Calculations on CaMgS$_{2}$O$_{8}$ in R-3, no. 148 with r²SCAN yield a computed lowest direct bandgap of 6.929 eV.

Calculations on AlB$_{3}$N$_{3}$P in R3m, no. 160 with GFN1-xTB (tight binding) yield a computed lowest direct bandgap of 0.705 eV.

As measured, LiAlSe2 (Pna21) has a band gap of 3.6 eV (powder, optical band gap). With vdW-DF-C09, we obtain for LiAlSe2 in P-4m2 a computed lowest direct bandgap of 2.395 eV.

Calculations on 2H-copper aluminum dioxide in P6$_{3}$/mmc, no. 194 (-3.6% (11-20) biaxial strain, out-of-plane dimension fixed) with r²SCAN+D3(BJ)-ATM yield a computed lowest direct bandgap of 2.706 eV.

With HSE06, we obtain for RbIn$_{2}$ClBr$_{2}$ in I4/mmm, no. 139 a computed lowest direct bandgap of 2.546 eV, a hole conductivity effective mass (directional harmonic mean) of 0.434 mₑ, a polycrystalline shear modulus in the Voigt-Reuss-Hill approximation of 5.77 GPa, a modulus of elasticity (Hill average) of 15.42 GPa, a stiffness matrix element C11 of 24.27 GPa and a stiffness matrix element C12 of 16.44 GPa.

In the lab, unstrained Ag0.5Ga0.5Ge0.5Se2 (alloy, I-42d) shows a band gap of 1.86 eV. Calculations on AgGaGeSe$_{4}$ in I-4, no. 82 (uniaxial [100] strain of +2.4%, laterally clamped) with evGW0@r²SCAN yield a computed lowest direct bandgap of 2.375 eV.

In experiments on HgGa2Se4 (thiogallate, I-4), the smallest direct gap is 1.95 eV (300 K, optical). Calculations on HgGa2Se4 in P-42m with HISS yield a computed lowest direct bandgap of 2.028 eV.

Calculations on K$_{2}$AuCuS$_{2}$ in C2/m, no. 12 with HSE06 yield a computed lowest direct bandgap of 2.397 eV.

Calculations on CsBeAs in P4/nmm, no. 129 with WC yield a computed lowest direct bandgap of 0.664 eV.

With PBE0, we obtain for Al3PBiSb in P3m1 a computed lowest direct bandgap of 1.117 eV.

Calculations on LaYV$_{2}$O$_{8}$ in I-4, no. 82 (-1% (100) biaxial strain) with HSE06 yield a computed lowest direct bandgap of 4.498 eV.

Measurements on N2 (Pa-3) find an optical gap of 8.5 eV (film, 6 K, VUV absorption). With revPBE0, we obtain for elemental nitrogen in C2/c, no. 15 (uniaxial [001] strain of +2%, laterally clamped) a computed lowest direct bandgap of 10.58 eV.

With HSE06, we obtain for Rb2AuH in R-3m (on the lattice of Cs2AuH) a computed lowest direct bandgap of 3.054 eV.

With r²SCAN+D4, we obtain for In$_{2}$Al$_{4}$P$_{3}$As$_{3}$ in P3m1, no. 156 (+2% (0001) biaxial strain) a computed lowest direct bandgap of 1.382 eV.

Calculations on Hg2Zn2S3Se in P3m1 with MS1 (remark: doubtful: the gap is so narrow that the bands may be crossed or inverted) yield a computed lowest direct bandgap of 0.125 eV.

Calculations on N2H8AtCl in F-43m with DD-RSH-CAM yield a computed lowest direct bandgap of 6.053 eV.

Calculations on ordered Cd$_{0.5}$Zn$_{0.5}$Te in R3m, no. 160 (shear strain of +6.75% between the [1-100] and [0001] directions) with r²SCAN yield a computed lowest direct bandgap of 1.153 eV.

Calculations on Na7NbO6 in R3 with GW (G0W0 from r²SCAN) yield a computed lowest direct bandgap of 4.878 eV.

Calculations on ZrSiC2 in P3m1 (+2.4% biaxial strain in the (0001) plane, other dimensions held) with GW (G0W0 from r²SCAN) yield a computed lowest direct bandgap of 1.466 eV.

Experimentally, Ag2CdSiS4 (Pmn21) has a band gap of 2.56 eV (powder, diffuse reflectance). With r²SCAN+D3(BJ)-ATM+SOC, we obtain for Ag$_{2}$CdSiS$_{4}$ in I-42m, no. 121 a computed lowest direct bandgap of 1.564 eV.

With r²SCAN0, we obtain for Mg$_{2}$Al$_{2}$S$_{2}$Se$_{3}$ in P-3m1, no. 164 a computed lowest direct bandgap of 3.517 eV.

With GGA-PBEsol, we obtain for ordered BeZnS$_{0.5}$Te$_{1.5}$ in Pmm2, no. 25 a computed lowest direct bandgap of 1.471 eV.

Calculations on MoO$_{2}$I$_{2}$ in Cc, no. 9 (constrained to the MoO$_{2}$Br$_{2}$ lattice) with rVV10 yield a computed lowest direct bandgap of 0.280 eV.

Experimentally, unstrained LiO (P63/mmc) has an optical gap of 3.0 eV (powder, 295 K, UV/Vis diffuse reflectance). With LDA, we obtain for dilithium peroxide in P-62m, no. 189 (under uniaxial strain of +3% in the [1-100] direction) a computed lowest direct bandgap of 3.047 eV.

Calculations on LuMgNO in P4/mmm (+3% biaxial strain in the (110) plane) with r²SCAN yield a computed lowest direct bandgap of 1.285 eV.

With HSE06, we obtain for BaCdOSe in P63mc (on the lattice of BaCdOS) a computed lowest direct bandgap of 2.815 eV.

Calculations on RbCs$_{2}$NbO$_{4}$ in I-42m, no. 121 with HSE06 yield a computed lowest direct bandgap of 4.769 eV.

With HISS, we obtain for ordered MgPb$_{2}$Te$_{0.5}$S$_{0.5}$Se$_{2}$ in C2/m, no. 12 a computed lowest direct bandgap of 1.090 eV and a hole conductivity effective mass (directional harmonic mean) of 0.205 mₑ.

Calculations on CdHgZnSe$_{3}$ in Imm2, no. 44 with HSE06 yield a computed lowest direct bandgap of 1.065 eV.

With r²SCAN, we obtain for MgMoN2 in P63/mmc (+1.5% biaxial strain in the (10-10) plane) a computed lowest direct bandgap of 1.717 eV.

With HSE06, we obtain for Ba$_{3}$Bi$_{2}$O$_{5}$Se in P4/mmm, no. 123 a computed lowest direct bandgap of 0.986 eV.

With GGA-PBEsol, we obtain for KRbLaYTe$_{4}$ in P2/m, no. 10 (+0.8% (001) biaxial strain) a computed lowest direct bandgap of 1.407 eV.